First-principles data

AgGa3As2Te2 in P-4m2 | r2SCAN | ε∞ (r2SCAN): 11.53
Ca3YPt4 in I4/mmm, no. 139 | r2SCAN | D_calc: 9.83 g/cm³ | E_hull (compound itself excluded from the hull): 30 meV/atom | cohesion energy: 5.18 eV atom⁻¹ | Fermi-level density of states: 0.31 per eV per atom
tetragonal indium sulfide | r2SCAN | ε∞ (r2SCAN): 6.34; vs measured: electronic permittivity 6.5
melilite-type strontium magnesium disilicate | DD-r2SCANH with spin-orbit coupling | computed energy gap: 8.48 eV; vs measured: optical gap 7.29 eV (powder, 10 K, host exciton peak in synchrotron VUV excitation spectrum)
Nb2S3 in P2_1/m, no. 11 | r2SCAN+rVV10 | modulus of rigidity: 51 GPa | elastic modulus: 130 GPa
Ac5GeTe4 in I4/m, no. 87 | r2SCAN+rVV10 | V/N: 36.8 Å³/atom
double perovskite barium neodymium niobate | r2SCAN (remark: 4f levels left out) | computed energy gap: 3.57 eV; vs measured: Ba2NdNbO6 (C2/m): band gap 3.9 eV (nanostructure, UV-visible absorption)
inverse spinel NiFe2O4 in Imma | HSE06 | computed Eg^dir: 2.99 eV